{"compound": "cubic TaGe", "space_group": "Fm-3m", "method": "r2SCAN", "volume per atom [Å³/atom]": 17.9}
{"compound": "MgZnSe2", "space_group": "P-4m2", "method": "r2SCAN", "volume per atom [Å³/atom]": 24.4}
{"compound": "orthorhombic ordered MoGe0.5Si1.5", "space_group": "Amm2", "method": "MS-PBEl", "volume per atom [Å³/atom]": 13.8}
{"compound": "orthorhombic GaWHf", "space_group": "Imma", "method": "HISS", "volume per atom [Å³/atom]": 17.3}
{"compound": "rhombohedral SnCdTe2", "space_group": "R-3m", "method": "r2SCAN", "volume per atom [Å³/atom]": 30.1}
{"compound": "trigonal PbCs2F6", "space_group": "P-3m1", "method": "vdW-DF3-opt2", "volume per atom [Å³/atom]": 19.6}
{"compound": "tetragonal ZnPt2Sc", "space_group": "I4/mmm", "method": "vdW-DF-cx", "volume per atom [Å³/atom]": 15.5}
{"compound": "rhombohedral SnInCu3Se2", "space_group": "R-3m", "method": "HSE06", "volume per atom [Å³/atom]": 19.7}
{"compound": "tetragonal Ga5RuSc", "space_group": "P4/mmm", "method": "PBEsol", "volume per atom [Å³/atom]": 16.6}
{"compound": "tetragonal Al3As2Sb", "space_group": "I-4m2", "method": "HSEsol", "volume per atom [Å³/atom]": 24.5}
{"compound": "monoclinic In2CaBaAsP", "space_group": "C2/m", "method": "r2SCAN", "volume per atom [Å³/atom]": 28.7}
{"compound": "orthorhombic PdV", "space_group": "Pmma", "method": "MEAM (force field)", "volume per atom [Å³/atom]": 14.4}
{"compound": "tetragonal Al2ZnSe4", "space_group": "P-42m", "system": "uniaxial [110] strain of -0.75%", "method": "PBEsol+U", "volume per atom [Å³/atom]": 23.3, "experiment": "unstrained Al2ZnSe4 (I-4): volume 23.58 Å³/atom (diffraction)"}
{"compound": "tetragonal ordered Sr0.5Ca0.5S", "space_group": "P4/mmm", "system": "+3% (001) biaxial strain", "method": "WC", "volume per atom [Å³/atom]": 26.0}
{"compound": "LaAuZn2Ga", "space_group": "I4mm", "method": "MACE-MPA-0 (machine-learned potential)", "volume per atom [Å³/atom]": 20.8}
{"compound": "rhombohedral In2Al5As4Bi3", "space_group": "R3m", "system": "uniaxial [1-100] strain of +1.6%", "method": "r2SCAN+SOC", "volume per atom [Å³/atom]": 28.5}
{"compound": "rhombohedral SnGe2C", "space_group": "R3m", "method": "LDA", "volume per atom [Å³/atom]": 18.4}
{"compound": "monoclinic Bi3K3Te2SSe3", "space_group": "Cm", "method": "PBEsol", "volume per atom [Å³/atom]": 31.3}
{"compound": "CsCl2", "space_group": "I4/mmm", "method": "optB88-vdW", "volume per atom [Å³/atom]": 37.3}
{"compound": "HgPtCl6", "space_group": "C2/m", "system": "-1.5% uniaxial strain along [001]", "method": "HSE06+D3", "volume per atom [Å³/atom]": 25.5}
{"compound": "tetragonal AgEuSeF", "space_group": "P4/nmm", "system": "uniaxial [110] strain of +1%", "method": "PBEsol", "volume per atom [Å³/atom]": 18.8, "experiment": "unstrained AgEuSeF (P4/nmm): volume 19.89 Å³/atom (293 K, diffraction)"}
{"compound": "B1 BaSe", "method": "PBEsol", "volume per atom [Å³/atom]": 35.1, "experiment": "volume 35.94 Å³/atom (diffraction)"}
{"compound": "monoclinic AgCdPt3", "space_group": "P2/m", "method": "PET-MAD-S 1.6 (machine-learned potential)", "volume per atom [Å³/atom]": 16.3}
{"compound": "Zr3NbZn2", "space_group": "P4/mmm", "method": "HSE06", "volume per atom [Å³/atom]": 19.3}
{"compound": "Mg2Ta2O7", "space_group": "C2/m", "method": "r2SCAN", "volume per atom [Å³/atom]": 13.5}
{"compound": "trigonal AlBP2", "space_group": "P3m1", "method": "PBEsol+D3(BJ)", "volume per atom [Å³/atom]": 15.4}
{"compound": "tetragonal InAgAuPd", "space_group": "I-4m2", "method": "HISS", "volume per atom [Å³/atom]": 17.4}
{"compound": "rhombohedral Zn2Pb2BeTe5", "space_group": "R3m", "method": "PET-OMat-S (machine-learned potential)", "volume per atom [Å³/atom]": 33.8}
{"compound": "orthorhombic ZnCo2ZrHf", "space_group": "Imm2", "system": "uniaxial [010] strain of +2.25%", "method": "r2SCAN", "volume per atom [Å³/atom]": 15.5}
{"compound": "PNO", "space_group": "Cc", "system": "+3% biaxial strain in the (001) plane", "method": "r2SCAN", "volume per atom [Å³/atom]": 13.0}
{"compound": "orthorhombic Ag2Na4PSb", "space_group": "Amm2", "method": "PBEsol", "volume per atom [Å³/atom]": 23.5}
{"compound": "Cd3Hg2Se2Te3", "space_group": "R3m", "method": "r2SCAN", "volume per atom [Å³/atom]": 32.7}